compound & symmetry & case & functional & calculated VBM–CBM gap [eV] & lab value \\
\hline
La3MnAlS7 & P63 & spins alternating (0001) planes & HSE12 & 3.40 & - \\
scheelite SrWO4 & I41/a & - & LDA & 4.46 & - \\
Sr₆AsP₂At₃ & C2/m, #12 & +2% uniaxial strain along [100], other dimensions held & HSE06 & 2.17 & - \\
Ir₂CoAl₄ & P4/mmm, #123 & on the lattice of Cu2CoAl4 & PBEsol+SOC & 0.00 & - \\
orthorhombic I & Cmce & - & HSE06+D3 & 2.08 & band gap = 1.3 eV \\
Na₂SiMoN₄ & I-4, #82 & - & r²SCAN & 2.61 & - \\
Ta₂MoOs & Fm-3m, #225 & +3% biaxial strain in the (111) plane & revTPSS & 0.00 & - \\
CsBi₂NbSe₆ & C2/m, #12 & - & HSE06 & 1.21 & - \\